Simulation summary

As measured, CsSbF6 (R-3) has a volume of 18.62 Å³/atom (diffraction). cesium hexafluoroantimonate [R-3, No. 148] was studied in r2SCAN+rVV10, where its cell volume per atom equals 17 Å³/atom.
Within HSE06, InScSe₃ [R3m, No. 160] is found to have a calculated Eg^dir of 1.80 eV.
lithium antimonate [Pnna, No. 52] was studied in the study of doping limits (r2SCAN, against HSE06's band edges), where its n-type doping limit (E_CBM − EF) equals -0.20 eV and its p-type Fermi level limit above Ev equals 1.66 eV.
Within r2SCAN+U, SrNi₂As₂O₈ [I4₁cd, No. 110] is found to have a bulk modulus of 108 GPa.
Within r2SCAN, TaLaCa₂O₆ [Pc, No. 7] is found to have a modulus of rigidity (G) of 67 GPa and a Young's modulus of 174 GPa.
Within r2SCAN, Pb₂Cu₂La₂CaAs₄ [P-3m1, No. 164] is found to have a crystal density of 6.96 g/cm³, an energy relative to competing phases of 137 meV atom⁻¹, a cohesive energy per atom of 4.00 eV atom⁻¹ and a Fermi-level density of states of 0.73 per eV per atom.
Within RPBE, Ga₃Ru₄W [R-3m, No. 166] is found to have an energy of hydrogen adsorption with the revised Perdew–Burke–Ernzerhof (RPBE) functional of -0.63 eV, a RPBE-calculated adsorption energy E_ads for CO of -1.816 eV and a ΔE_H* − ΔE_CO* from RPBE of 1.18 eV.
Pb₂K₂Te₃ [I2₁3, No. 199] was studied in r2SCAN+rVV10, where its Wulff-averaged surface energy equals 0.31 J/m2, its flatness of the Wulff polyhedron equals 1, its elongation of the equilibrium crystal habit equals 1, its sphericity of the Wulff shape equals 0.959 and its formation energy at a particle size of 5 nm equals -0.699 eV atom⁻¹.
Within r2SCANh, Cd₁₅Hg₁₆SrO₃₂ [C2/m, No. 12] is found to have a magnetic moment per atom of 0.0 μB per atom.
AlTi₂Ge₃ [Amm2, No. 38] was studied in r2SCAN+rVV10, where its crystal density equals 6.01 g/cm³, its energy relative to competing phases equals -11 meV atom⁻¹, its cohesive energy per atom equals 4.80 eV atom⁻¹ and its Fermi-level density of states equals 0.30 per eV per atom.
SnTa₃ [Pm-3n, No. 223] was studied in r2SCAN, where its modulus of rigidity (G) equals 38 GPa and its Young's modulus equals 106 GPa.
Within r2SCAN, InCdCsF₆ [Pnma, No. 62] (spin polarisation off) is found to have a cell volume per atom of 18 Å³/atom.